## Mg2NiCu (Fm-3m)
LDA results
C44: 75.10 GPa
Hill-averaged Poisson ratio: 0.300

## cubic GeC₂P₄ (#224)
PBEsol results
average volume per atom: 64.3 A^3/atom

## β-indium monoselenide, uniaxial [0001] strain of -1%
r2SCAN+D3(BJ) results
remark: without LO-TO splitting
highest-frequency Γ mode without LO–TO splitting: 228 cm-1
experiment: unstrained InSe (P63/mmc): highest zone-centre phonon = 227 cm⁻¹ (micro-Raman at room temperature)

## orthorhombic Pd₃Cu₃Au₂ (#65), (001) in-plane biaxial strain of -1%
WC results
average volume per atom: 14.1 A^3/atom

## orthorhombic Mg₂CdS₂Te (#36)
CAM-B3LYP results
calculated band gap E_g: 5.74 eV

## Ru4CuAl3 (R-3m)
SevenNet-l3i5 (machine-learned potential) results
wavenumber of the lowest-lying optical phonon at the Brillouin zone centre (negative if imaginary): 103.5 cm-1

## orthorhombic Pd₂Pt₆Zr (#44)
HSE06 results
calculated band gap E_g: 0.00 eV

## monoclinic Al₅N₂As₂Sb (#8)
PBEsol results
formation energy per atom: -0.48 eV per atom